DFT results

LDA run on ScCu5 (F-43m) finished: average DOS within approximately ±0.2 eV of the Fermi level = 0.569 states/eV per atom
r2SCAN run on Co2B (I4/mcm) finished: average DOS within approximately ±0.2 eV of the Fermi level = 0.477 states/eV per atom, spin polarization P close to the Fermi level = -51.35 %, highest spin magnetic moment among all atomic sites = 1.437 Bohr magnetons [observed: ordered moment = 0.76 μB (tetragonal I4/mcm, for Co, magnetization)]